{"compound": "tetragonal lanthanum niobate (LaNbO4)", "space_group": "I41/a, #88", "system": "+1.5% [110]/[001] shear strain", "method": "PBE", "remark": "doubtful", "hole eff. mass (directional harmonic avg.) [m_e]": 2.237}
{"compound": "trigonal ordered Cd0.25Hg0.25Zn0.5S", "space_group": "P3m1, #156", "method": "PBEsol", "remark": "without LO-TO splitting", "highest optical phonon frequency at Γ [1/cm]": 333}
{"compound": "tetragonal Al2LaO6Ti", "space_group": "I-42m, #121", "method": "PBE", "mean atomic volume [Å³ per atom]": 10}
{"compound": "O4Sc2Zn spinel", "method": "SevenNet-l3i5 (machine-learned potential)", "B_0 [GPa]": 144}
{"compound": "V2CSi", "space_group": "R-3m", "method": "PET-OMAD-S (machine-learned potential)", "ΔE_f [eV atom⁻¹]": -0.6}
{"compound": "trigonal ordered GaTe0.25Se0.25S0.5", "space_group": "P3m1, #156", "system": "(0001) plane strained biaxially by -2%", "method": "PBE+D3(BJ)", "calculated direct band gap [eV]": 0.376}
{"compound": "tetragonal Ba2O6SnTi", "space_group": "P4/mmm, #123", "method": "PET-MAD-S 1.6 (machine-learned potential)", "mean atomic volume [Å³ per atom]": 13}
{"compound": "monoclinic titanium orthosilicate (TiSiO4)", "space_group": "P21/c, #14", "method": "r2SCAN", "mean atomic volume [Å³ per atom]": 9}
{"compound": "monoclinic GeN4Pb2Zr", "space_group": "Cm, #8", "system": "(100) plane strained biaxially by -3%", "method": "HSE06@PBE", "calculated VBM–CBM gap [eV]": 2.3}
{"compound": "cubic La3Sn", "space_group": "Pm-3m, #221", "expt.": "volume 33.65 Å³/atom (diffraction)", "method": "PW91", "mean atomic volume [Å³ per atom]": 32}
{"compound": "1T-ZrSe2", "space_group": "P-3m1", "system": "on the lattice of SnSe2", "method": "PBE+D3(BJ)", "c33 [GPa]": 40.52, "c44 [GPa]": 13.67, "Poisson's ratio (Voigt–Reuss–Hill average)": 0.184}
{"compound": "vanadium disulfide (VS2)", "system": "two-dimensional structure", "method": "MS2", "IP [eV]": 6.2}
{"compound": "BiSbSeTe2", "system": "two-dimensional structure", "method": "r2SCAN", "average electron effective mass [m_e]": 0.11}
{"compound": "trigonal ordered PbSi0.5Ge0.5N2", "space_group": "P3m1, #156", "system": "(0001) plane strained biaxially by -1%", "method": "HSE06@PBE", "calculated direct band gap [eV]": 2.124}
{"compound": "tetragonal Pt2Sn2Y", "space_group": "I4/mmm, #139", "method": "AM05", "calculated VBM–CBM gap [eV]": 0.0}
{"compound": "HfO2", "space_group": "C2/m", "expt.": "HfO2 (monoclinic, P21/c): formation enthalpy -3.861 eV/atom (298 K, combustion calorimetry)", "method": "PBE", "remark": "doubtful: it includes the strain energy of another functional's geometry", "ΔE_f [eV atom⁻¹]": -3.4}